Computed values

Task: estimate the DFT-PBE result for MoRu₆W in P6̄m2.
Answer: V/N 14.3 Å3/atom

Task: estimate the DFT-PBEsol result for C40 tantalum disilicide in P6₂22.
Answer: V/N 14.3 Å3/atom
As measured, it has a volume of 14.47 Å³/atom (diffraction).

Q: What does DFT-PBEsol give for MnCoW2O8 in P2 (-2.25% uniaxial strain along [001])?
A: The V/N is 10.7 Å3/atom.

Q: What does PET-OMat-S (machine-learned potential) give for Co2PtAl in Pmmm?
A: The V/N is 12.8 Å3/atom.

Q: What does DFT-PBEsol give for Ce₃O₈Zr in C2/m (20 GPa)?
A: The V/N is 11.5 Å3/atom.

Q: What does MACE-MPA-0 (machine-learned potential) give for CGa₄ in Pm3̄m?
A: The V/N is 15.9 Å3/atom.

Q: What does PET-OMat-S+D3(BJ) (machine-learned potential) give for MoS₄Se₂W₂ in P3m1 (uniaxial [0001] strain of -1%)?
A: The V/N is 18.2 Å3/atom.

Task: estimate the DFT (LDA) result for Ge₂O₆SnZr in R3m (9 GPa).
Answer: V/N 12.6 Å3/atom

Task: estimate the DFT-PBE result for Fe₂NiPt in P2/m.
Answer: V/N 12.8 Å3/atom

Q: What does LAK give for O₄TaV in I4̄m2 (under biaxial strain of -2% in the (110) plane)?
A: The V/N is 12.2 Å3/atom.

Q: What does PET-OMat-S (machine-learned potential) give for Li₈O₆W in R3̄?
A: The V/N is 8.9 Å3/atom.

Q: What does SevenNet-0+D3(BJ) (machine-learned potential) give for silicon dioxide (SiO₂) in P1?
A: The V/N is 17.2 Å3/atom.
When it is measured, the volume is 14.74 Å³/atom (diffraction).

Q: What does MACE-MPA-0 (machine-learned potential) give for Au₃RbS₂ in C2/m (uniaxial [010] strain of -0.75%)?
A: The V/N is 29.9 Å3/atom.

Task: estimate the DFT-PBEsol result for double perovskite O₆Pb₂SbSc.
Answer: V/N 13.2 Å3/atom

Q: What does MACE-MPA-0 (machine-learned potential) give for Ag₂Ga₂SeTe₃ in Fmm2?
A: The V/N is 26.2 Å3/atom.

Task: estimate the PBE+D3(BJ) result for Ga₃InSe₃Te in P3m1 (under biaxial strain of +2% in the (0001) plane).
Answer: V/N 27.6 Å3/atom